DFT results

Q: What does DD-RSH-CAM give for ZrS2O6 (space group No. 164)?
A: The calculated lowest direct bandgap is 6.862 eV and the median optical transition energy is 12.10 eV.

Task: estimate the LDA result for La4NiO8 (space group No. 65) (+4.5% shear, axes [010] and [001]).
Answer: calculated lowest direct bandgap 0.766 eV

Q: What does HSE06 give for AgSc4AlSe8 (space group No. 111) (ε_[100] = +1.2%, uniaxial)?
A: The calculated lowest direct bandgap is 2.602 eV, the strain energy is 0.207 meV per atom and the uniaxial stress (+ tensile, − compressive) is 0.206 GPa.

Task: estimate the r2SCAN+D3(BJ) result for C4H4N8O2 (space group No. 14) (under 6 GPa pressure).
Answer: calculated lowest direct bandgap 2.300 eV

Task: estimate the PBEsol result for Ga3AlBN5 (space group No. 160).
Answer: calculated lowest direct bandgap 2.505 eV

Q: What does optPBE-vdW give for HfSe2 (space group No. 62)?
A: The calculated lowest direct bandgap is 0.378 eV.
Measurements on HfSe2 (1T, P-3m1) find a smallest direct gap of 2.02 eV (reflectivity).

Task: estimate the HSE06 result for InGa3AsSb3 (space group No. 38).
Answer: calculated lowest direct bandgap 0.531 eV

Q: What does PBE0-1/3 give for Cd6S2Se3Te (space group Cm) (+0.8% biaxial strain in the (001) plane)?
A: The calculated lowest direct bandgap is 2.464 eV.

Task: estimate the HSE06@PBE result for KLiSn4Br10 (space group I422) (on the lattice of KLiSn4I10).
Answer: calculated lowest direct bandgap 3.384 eV

Q: What does HISS give for C24H12 (space group P21/c) (at 2 GPa)?
A: The calculated lowest direct bandgap is 3.152 eV.
In experiments on C24H12 (P21/c), the optical gap is 2.8 eV (film, 100 nm, electron energy-loss spectroscopy).

Q: What does HSE06 give for V4Co5Sb5 (space group No. 82) (+2% biaxial strain in (100), no Poisson relaxation) (remark: doubtful: the step to a band edge, which was taken from another method's bands, may not hold here)?
A: The calculated lowest direct bandgap is 1.609 eV.

Task: estimate the HSE06 result for SnGe2 (space group No. 20).
Answer: calculated lowest direct bandgap 0.608 eV

Q: What does r2SCAN+D4 give for CH7N7O4 (space group No. 7) (+3.6% (001) biaxial strain)?
A: The calculated lowest direct bandgap is 2.918 eV.

Task: estimate the HSE06+D3(BJ) result for AtIBr2 (space group No. 36) (under 4 GPa pressure) (remark: doubtful: this method may have relaxed the cell to another structure than the given one).
Answer: calculated lowest direct bandgap 1.633 eV and hole effective mass (harmonic mean over directions) 1.187 mₑ

Task: estimate the r2SCAN result for C4H7BrINTe2 (space group No. 9).
Answer: calculated lowest direct bandgap 1.987 eV

Q: What does GLLB-SC give for AlSe2 (space group No. 1)?
A: The calculated lowest direct bandgap is 2.385 eV.

Task: estimate the rVV10 result for C14H4S12 (space group No. 2).
Answer: calculated lowest direct bandgap 0.979 eV

Q: What does HSE06 give for C10H8Br2F2N2Pd (space group No. 2) (under 1 GPa pressure)?
A: The calculated lowest direct bandgap is 3.615 eV.

Task: estimate the PBEsol result for BaCaZr2O6 (space group No. 38).
Answer: calculated lowest direct bandgap 3.653 eV

Task: estimate the HSE06 result for Cd4OS3 (space group No. 31) (ε_[100] = +3%, uniaxial).
Answer: calculated lowest direct bandgap 1.796 eV, strain energy 3.598 meV per atom and uniaxial stress (+ tensile, − compressive) 1.588 GPa

Task: estimate the PBEsol result for CsRbAg6Se4 (space group No. 8) (remark: doubtful: the gap is so narrow that the bands may be crossed or inverted).
Answer: calculated lowest direct bandgap 0.066 eV

Q: What does HSE06+D3(BJ) give for C18H14O2Se2 (space group P-1) (at 1 GPa)?
A: The calculated lowest direct bandgap is 1.389 eV.

Q: What does r2SCAN give for Na5NpO6 (space group No. 12) (+0.75% (100) biaxial strain)?
A: The calculated lowest direct bandgap is 1.479 eV.

Task: estimate the HSE06 result for PbSeS (space group No. 127).
Answer: calculated lowest direct bandgap 1.010 eV

Q: What does rVV10 give for Xe (space group P63/mmc)?
A: The calculated lowest direct bandgap is 5.736 eV.
When Xe (Fm-3m) is measured, the band gap is 9.3 eV (exciton series limit in absorption and reflection).

Q: What does HSE06 give for Ga2Te3 (space group No. 109) (keeping the Al2Te3 lattice)?
A: The calculated lowest direct bandgap is 1.833 eV and the hole effective mass (harmonic mean over directions) is 0.320 mₑ.
Experimentally, unstrained Ga2Te3 (α, cubic, F-43m) has a hole mass of 0.23 m_e.

Q: What does DSH give for SiO2 (space group No. 182) (uniaxial [11-20] strain of -2.4%, laterally clamped)?
A: The calculated lowest direct bandgap is 10.64 eV and the median optical transition energy is 19.24 eV.
Experimentally, unstrained SiO2 (P42/mnm) has an optical gap of 8.75 eV (single crystal, 290 K, optical absorption threshold).

Q: What does M06 give for SiTe (space group Cmc21) (started as P21)?
A: The calculated lowest direct bandgap is 1.690 eV.

Q: What does B3PW91 give for AgAlS2 (space group P3m1)?
A: The calculated lowest direct bandgap is 3.217 eV.
Experimentally, AgAlS2 (I-42d) has a band gap of 3.13 eV (single crystal, room-temperature gap).

Task: estimate the BLYP result for SrHfPb2O6 (space group No. 99).
Answer: calculated lowest direct bandgap 1.714 eV

Q: What does SCAN give for LiCdI3 (space group C2/m)?
A: The calculated lowest direct bandgap is 3.024 eV.

Q: What does HSE06+D3(BJ) give for LaH2I (space group No. 166)?
A: The calculated lowest direct bandgap is 3.438 eV and the hole effective mass (harmonic mean over directions) is 0.893 mₑ.